Simulation summary

At the HSE06, on the structure from r2SCAN+U, of the electrons alone, at long wavelengths level, BiCoO5P (space group No. 14) shows a linear birefringence of 0.058 and a RI of 1.921. At the HSE06+D3 level, Cu2VTe2 (space group P-3m1) shows a V/N of 20 A^3/atom. According to r2SCAN, the (100) surface of Li3MgHf12N16 (space group Im-3m) has a surface energy σ of 1.6 J m⁻². At the r2SCAN+U level, WAlO3 (space group No. 161) shows a modulus of elasticity in shear of 82 GPa and a Young's modulus (Y) of 217 GPa. At the r2SCAN+rVV10 level, the (41-50) surface plane of (NO)(PF6) (nitrosonium hexafluorophosphate) (space group No. 146) (remark: perhaps lowered by a distortion) shows a surface energy σ of 0.2 J m⁻². At the r2SCAN, harmonic level, thiospinel Ti2CuS4 (element: Cu) shows a 1D u_rms(Cu) at 298 K (r2SCAN) of 0.096 Å. In experiments on Sb2TeSe2 (R3m), the volume is 28.79 Å³/atom (diffraction). According to r2SCAN+rVV10, Sb2TeSe2 (space group No. 62) has a V/N of 29 A^3/atom. According to HSE06, SnCaTe2 (space group No. 6) has a theoretical direct band gap of 0.56 eV.